r2SCAN gives Ce₂CuLiO₂Te₂ in P-4m2 a V/N of 20 Å^3/atom.
r2SCAN predicts that the Zn-Ga compound Zn₅Ga in Amm2 has a V/N of 15 Å^3/atom.
r2SCAN gives the Sr-Pt-Zn-Ga compound Sr₂Pt₄ZnGa₃ in P-4m2 a V/N of 20 Å^3/atom.
r2SCAN+U+rVV10 gives Cs₂InCrCl₆ (cesium indium chromium chloride) in Fm-3m a V/N of 29 Å^3/atom.
r2SCAN predicts that the Ba-Sr-Ga compound Ba₂Sr₃Ga₂ in C2/m has a V/N of 43 Å^3/atom.
r2SCAN predicts that the Ti-Nb-Al compound TiNbAl₂ in P4/mmm has a V/N of 16 Å^3/atom.
r2SCAN predicts that BaBiO₃ (barium bismuthate) in C2/m has a V/N of 17 Å^3/atom. Measurements on BaBiO3 (R-3) find a volume of 16.52 Å³/atom (diffraction).
r2SCAN+rVV10 predicts that KUI₆ (potassium uranium iodide) in C2/m has a V/N of 46 Å^3/atom.
r2SCAN+rVV10 predicts that Cl₂I₄ReTl₂ in C2/m has a V/N of 33 Å^3/atom.
r2SCAN predicts that NaGdHgF₆ (sodium gadolinium mercury fluoride) in P3 has a V/N of 13 Å^3/atom.
r2SCAN predicts that the Ba-Pt-Zn compound Ba₂PtZn₃ in Fmmm has a V/N of 27 Å^3/atom.
r2SCAN gives the Zr-Ru-Ag compound Zr₃Ru₂Ag in P4/mmm a V/N of 18 Å^3/atom.
r2SCAN+U+rVV10 predicts that C₈H₁₈Cl₃FeN₂O₆ in C2 has a V/N of 9 Å^3/atom. In experiments on it, the volume is 9.97 Å³/atom (293 K, diffraction).
r2SCAN gives Al₂AsH₃O₇ in C2/m a V/N of 10 Å^3/atom.
r2SCAN predicts that Yb₅Ni₄Ge₁₀ (ytterbium nickel germanide) in P4/mbm has a V/N of 18 Å^3/atom.
r2SCAN+rVV10 gives Ag₃ITe in R3 a V/N of 26 Å^3/atom.
r2SCAN+rVV10 gives CoS in P4/nmm a V/N of 16 Å^3/atom. In the lab, CoS (P63/mmc) shows a volume of 12.66 Å³/atom (diffraction).
r2SCAN predicts that Ti₆AlSb₂ (titanium aluminum antimonide) in P-62m has a V/N of 18 Å^3/atom.
r2SCAN predicts that RbLaCu₂F₈ (rubidium lanthanum copper fluoride) in I422 has a V/N of 15 Å^3/atom.
r2SCAN predicts that the Ta-Al compound TaAl₄ in I4/m has a V/N of 16 Å^3/atom.
r2SCAN predicts that the Fe-Au compound Fe₃Au₄ in I4/mmm has a V/N of 15 Å^3/atom.
r2SCAN+U predicts that NaBaMoF₆ (sodium barium molybdenum fluoride) in P312 has a V/N of 17 Å^3/atom.
r2SCAN predicts that the Cu-Au-In compound Cu₂Au₆In in C2/m has a V/N of 17 Å^3/atom.
r2SCAN+rVV10 gives Y₅AuSb₂ (yttrium gold antimonide) in Pnma a V/N of 27 Å^3/atom.